{"formula": "monoclinic TaNbO5", "sg": "P21/m, #11", "case": "+3.6% biaxial strain in the (001) plane, other dimensions held", "xc": "DFT-PBEsol", "calculated smallest direct gap [eV]": 1.751}
{"formula": "Sb2Te3", "case": "sheet", "xc": "HSE06@PBE", "calculated smallest direct gap [eV]": 1.237}
{"formula": "trigonal ordered Ga0.5Al0.5Sb0.75P0.25", "sg": "P3m1, #156", "case": "+3% biaxial strain in the (0001) plane", "xc": "DFT-PBE", "remark": "doubtful: it includes the strain energy of another functional's geometry", "energy relative to the unstrained cell [meV/atom]": 2.817}
{"formula": "NbSiC2", "sg": "P3m1", "xc": "DFT-PBEsol", "density [g/cm³]": 4.975, "mean distance to the nearest neighbour [Å]": 1.962, "lattice constant a [Å]": 3.199, "mean distance from the Nb site to its 4 nearest neighbours [Å]": 2.058}
{"formula": "Ag2CdHgAs2S6", "sg": "P1", "xc": "DFT-PBEsol", "remark": "doubtful", "hole mass (harmonic mean over directions) [m_e]": 0.871}
{"formula": "cubic Mo6IrAu", "sg": "Pm-3, #200", "case": "+3% biaxial strain in the (110) plane", "xc": "DFT-PBE", "density [g/cm³]": 12.31, "mean distance to the nearest neighbour [Å]": 2.547, "longest distance from Au to its first shell of neighbours [Å]": 2.885, "strain normal to the (110) plane [%]": -3.179}
{"formula": "cubic lanthanum manganite", "case": "at 6 GPa", "xc": "DFT-PBE", "calculated band gap [eV]": 0.0, "observed": "LaMnO3 (perovskite, Pnma) at ambient pressure: band gap = 1.1 eV"}
{"formula": "Cu3Zn2O5", "sg": "R-3m", "xc": "DFT (LDA)", "calculated band gap [eV]": 0.0}
{"formula": "zinc-blende ZnS", "case": "+2% biaxial strain in the (001) plane, other dimensions held", "xc": "GLLB-SC", "calculated smallest direct gap [eV]": 3.455, "observed": "unstrained ZnS (sphalerite, F-43m): band gap = 3.6 eV (at Γ)"}
{"formula": "fluorite-type cobalt disilicide", "case": "+1% uniaxial strain along [111], other dimensions held", "xc": "DFT (LDA)", "calculated band gap [eV]": 0.0}
{"formula": "YSc2InN4", "sg": "R3m", "xc": "DFT-r2SCAN", "lowest optical phonon at the zone centre (negative if imaginary) [cm⁻¹]": 101.5, "mean electronic relative permittivity": 8.563, "long-wavelength refractive index (mean over directions)": 2.926}
{"formula": "rhombohedral ZrSi5N8", "sg": "R-3m, #166", "xc": "MACE-MPA-0 (machine-learned potential)", "energy of formation [eV/atom]": -0.8}
{"formula": "AlSb", "sg": "P-6m2", "xc": "DFT (LDA)", "volume [Å³/atom]": 22, "observed": "AlSb (F-43m): volume = 28.86 Å³/atom (diffraction)"}
{"formula": "IrPt3Si4", "sg": "Pm", "xc": "DFT-PBEsol", "energy of formation [eV/atom]": -0.8}
{"formula": "Janus SnSSe", "xc": "GW (G0W0 from PBE)", "calculated smallest direct gap [eV]": 1.896}
{"formula": "KInSe2", "sg": "I-42d", "xc": "PBE+D3", "calculated smallest direct gap [eV]": 1.217, "observed": "KInSe2 (C2/c): optical gap = 2.71 eV (at an unstated temperature, from a Tauc plot of absorption, on a film)"}
{"formula": "tetragonal ScYN2", "sg": "P4/mmm, #123", "case": "on the lattice of ScInN2", "xc": "DFT-PBE", "remark": "doubtful", "shear modulus (Hill average) [GPa]": 155.9, "Young's modulus (Hill average) [GPa]": 381.7, "elastic constant C11 [GPa]": 445.5, "elastic constant C12 [GPa]": 157.2, "elastic constant C13 [GPa]": 109.0, "elastic constant C33 [GPa]": 437.8}
{"formula": "tetragonal AuNi2", "sg": "I4/mmm, #139", "xc": "EAM (force field)", "bulk modulus [GPa]": 141}
{"formula": "hexagonal Nb4C2PS", "sg": "P-6m2, #187", "case": "-2.4% biaxial strain in the (0001) plane", "xc": "DFT-PBE", "lattice constant a [Å]": 3.223, "lattice constant c [Å]": 11.92, "density [g/cm³]": 7.099, "mean distance to the nearest neighbour [Å]": 2.296, "shortest distance from S to its first shell of neighbours [Å]": 2.614, "longest distance from S to its first shell of neighbours [Å]": 2.614}
{"formula": "hexagonal Na2AgSn", "sg": "P63/mmc, #194", "xc": "DFT-PBEsol", "density of states within about 0.2 eV of the Fermi level [states/eV per atom]": 0.559}
{"formula": "hexagonal TaZrN2", "sg": "P-6m2, #187", "xc": "DFT-PBE", "energy of formation [eV/atom]": -1.4}
{"formula": "monoclinic SrTiGeO5", "sg": "P21/c, #14", "case": "+1.2% biaxial strain in the (001) plane", "xc": "DFT-PBEsol", "longest distance from Sr to its first shell of neighbours [Å]": 2.611, "strain normal to the (001) plane [%]": -0.826}
{"formula": "monoclinic NbW2GeSi5", "sg": "Cm, #8", "xc": "rev-vdW-DF2", "energy of formation [eV/atom]": -0.2}
{"formula": "orthorhombic PAsO4", "sg": "Pnma, #62", "case": "-1.6% biaxial strain in the (001) plane", "xc": "r²SCAN+rVV10", "remark": "doubtful", "hole mass (harmonic mean over directions) [m_e]": 2.913}
{"formula": "MgTlH3", "sg": "Pm-3m", "case": "+1% biaxial strain in the (110) plane", "xc": "DFT-PBE", "calculated smallest direct gap [eV]": 3.048}
{"formula": "tetragonal NbO2F (niobium dioxyfluoride)", "sg": "P4/mmm, #123", "xc": "LDA (VWN)", "calculated band gap [eV]": 0.9, "observed": "NbO2F (alloy, Pm-3m): band gap = 3.29 eV (UV-vis diffuse reflectance)"}
{"formula": "monoclinic Y4AsO4Cl", "sg": "P2/m, #10", "case": "-0.5% uniaxial strain along [010]", "xc": "GLLB-SC", "calculated smallest direct gap [eV]": 2.473}
{"formula": "orthorhombic In3PAs2", "sg": "Pmm2, #25", "xc": "r²SCAN+D3(BJ)", "hole mass (harmonic mean over directions) [m_e]": 0.077}
{"formula": "hexagonal CsMgBr3 (cesium magnesium bromide)", "sg": "P63/mmc, #194", "case": "on the lattice of CsCdBr3", "xc": "HSE06@PBE", "calculated band gap [eV]": 5.3}
{"formula": "hexagonal Pd2Si (palladium silicide)", "sg": "P63/mmc, #194", "case": "at 16 GPa", "xc": "PET-OMAD-S (machine-learned potential)", "volume [Å³/atom]": 13, "observed": "Pd2Si (P-62m) at ambient pressure: volume = 13.94 Å³/atom (diffraction)"}
{"formula": "tetragonal In2NAs", "sg": "P-4m2, #115", "xc": "DFT-r2SCAN", "volume [Å³/atom]": 21}
{"formula": "rhombohedral CrPC", "sg": "R-3m, #166", "case": "at 3 GPa", "xc": "r²SCAN+rVV10", "density of states within about 0.2 eV of the Fermi level [states/eV per atom]": 0.482}